CaRu2P2 (I4/mmm): theory against experiment

Lattice constant c: calculated: DFT (PBEsol) 9.64 Å; DFT (r2SCAN) 9.849 Å | lab: 9.834 Å (powder X-ray diffraction); 9.771 Å (ThCr2Si2 type)
Lattice constant a: calculated: DFT (PBEsol) 4.03 Å; DFT (r2SCAN) 4.046 Å | lab: 4.046 Å (X-ray diffraction); 4.044 Å (powder X-ray diffraction)